Simulation summary

Calculations on cubic titanium zinc oxide Ti₃Zn₃O (space group Fd3̄m) with PBEsol yield a mean atomic volume of 13.0 A^3/atom. Calculations on tetragonal hafnium iron germanide Hf₄Fe₄Ge₇ (space group I4/mmm) with r2SCAN yield a mean atomic volume of 15.3 A^3/atom. Calculations on orthorhombic antiperovskite Ca₃SiO (space group Pnma) with r2SCAN+rVV10 yield a mean atomic volume of 20.6 A^3/atom. Experimentally, Ca3SiO (Pnma) has a volume of 20.98 Å³/atom (diffraction). With r2SCAN, we obtain for rhombohedral magnesium fluorotitanate (space group R3̄) a mean atomic volume of 13.2 A^3/atom. With r2SCAN, we obtain for Pd13Hg3 (space group Amm2) a mean atomic volume of 15.8 A^3/atom. Calculations on orthorhombic strontium aluminum nitride Sr₃Al₂N₄ (space group Pnna) with r2SCAN yield a mean atomic volume of 15.7 A^3/atom. With r2SCAN, we obtain for Co3Se4 (space group C2/m) a mean atomic volume of 16.9 A^3/atom. Measurements on it find a volume of 16.29 Å³/atom (diffraction). With HSE06+D3, we obtain for CaMg7In8Se16S4 (space group P3m1) a mean atomic volume of 24.1 A^3/atom.